First-principles data

[r2SCAN] BiIn7V8O28 (C2): shear modulus = 38 GPa, Young's modulus = 103 GPa
[r²SCAN+rVV10] AlVO3 (R3c): largest atomic moment = 1.54 μB, magnetisation = 0.50 T, lead of parallel spins over the best other order = 10 meV per magnetic atom
[r2SCAN] Ho5Sb3 (P63/mcm): elongation of the equilibrium shape = 1, flatness of the equilibrium shape = 1.05, share of the equilibrium shape on its main form of face = 44 %, mean surface energy of the equilibrium shape = 0.98 J/m², formation energy of a 5 nm particle = -0.861 eV per atom, sphericity of the equilibrium shape = 0.95
[r²SCAN+U] MnVO4 (001) (Imma), on: anion: adsorption energy of H on an anion = -0.95 eV
[r2SCAN] ZrRhGe (101) (Pnma): adsorption energy of whole H2O in r2SCAN = -1.12 eV
[r2SCAN] Pt9Ag17Tl (R3m), spin polarization neglected: volume = 16.6 Å³/atom
[r2SCAN] YAgBi2 (001) (P4/nmm): surface energy = 0.54 J/m2
[HSE06] Fe15O16 (P1): density = 5.65 g/cm³, energy above competing phases = 34 meV/atom
[r2SCAN] ScSnO (P4/nmm), face: (0 0 1): surface energy of the lowest termination of (001) = 0.81 J/m²
[r2SCAN] HeCa3Al2O6 (110) (I4/mmm): surface energy = 1.17 J/m2
[r2SCAN] Y2CoGa8 (001) (P4/mmm), spin polarization neglected: surface energy = 0.81 J/m2
[r2SCAN] TaVC (P3m1): shear modulus = 125 GPa, Young's modulus = 322 GPa
[r2SCAN] Zr35Ti36CoAl36 (R-3m) (remark: the magnetic order is undecided): net magnetic moment = 0.02 μB/atom
[the study of doping limits (r²SCAN+rVV10, against HSE06's band edges)] Ag2CdSiTe4 (I-4): p-type doping limit above the valence-band top = 0.19 eV, n-type doping limit below the conduction-band bottom = 0.77 eV, lower doping limit = 0.19 eV
[rev-vdW-DF2] LiHf3S6 (P-31m): density = 5.94 g/cm³, energy above competing phases = 0 meV/atom, states at Fermi level = 0.29 per eV per atom
[r²SCAN+rVV10] CaHo2Te2Se2 (P2/m): density = 6.02 g/cm³, energy above competing phases = 26 meV/atom
[r2SCAN] Ti3Nb2B6 (Cmmm), P at an interstitial site (remark: with one B atom pushed out of its site): volume that one added P atom takes up = 13.0 Å³
[r2SCAN] Mg2ZrSn (P4/nmm): net magnetic moment = 0.00 μB/atom
[r²SCAN+rVV10] CsHg5Cl11 (C2/m): volume = 27.7 Å³/atom; vs measured: volume 28.81 Å³/atom (diffraction)
[r2SCAN] ScMgNi (P-62m), (10-10) surface, no spin: work function = 3.29 eV
[r2SCAN] ZrAl2Ge (P4/mmm): density = 5.22 g/cm³, cohesive energy = 4.55 eV/atom, states at Fermi level = 0.415 per eV per atom
[the study of a defect (r²SCAN, against HSE06's band edges)] y-yttrium pyrosilicate, Ag at an interstitial site: defect's formation energy in mid-gap, under the growth that favours it = 2.63 eV, interstitial's formation energy in mid-gap, from its element = 2.63 eV
[r²SCAN+rVV10] Mn2Ga2S5 (P-3m1): formation energy = -0.94 eV/atom
[r²SCAN+rVV10] stannite-type silver zinc tin sulfide (001): surface energy = 0.51 J/m2
[r2SCAN] Bi8Al7Cr(BO3)16 (001) (P1): surface energy = 0.91 J/m2
[r2SCAN] Cu2SnSeS2 (010) (Cmc21) (remark: on (010), next to Se and Sn): barrier to splitting gaseous H2 in r2SCAN = 0.883 eV, transition-state energy for splitting H2 in r2SCAN = 0.88 eV, energy of H2's fragments side by side in r2SCAN = 0.11 eV
[r2SCAN] MoFeB (Pnma): theoretical band gap = 0.00 eV
[r2SCAN] barium tetratitanate (001) (Pmmn): adsorption energy of H2O by the try's functional = -0.86 eV
[HSE06] Li4Hf3S8 (R-3m): theoretical least direct gap = 1.72 eV
[r²SCAN+rVV10] Bi4HgSe7 (P-3m1): theoretical band gap = 0.53 eV
[r²SCAN+rVV10] CdAlSbSe (Pca21): volume = 28.5 Å³/atom
[r²SCAN+rVV10] Bi8OsSb3S16Br4 (C2/m): net magnetic moment = 0.00 μB/atom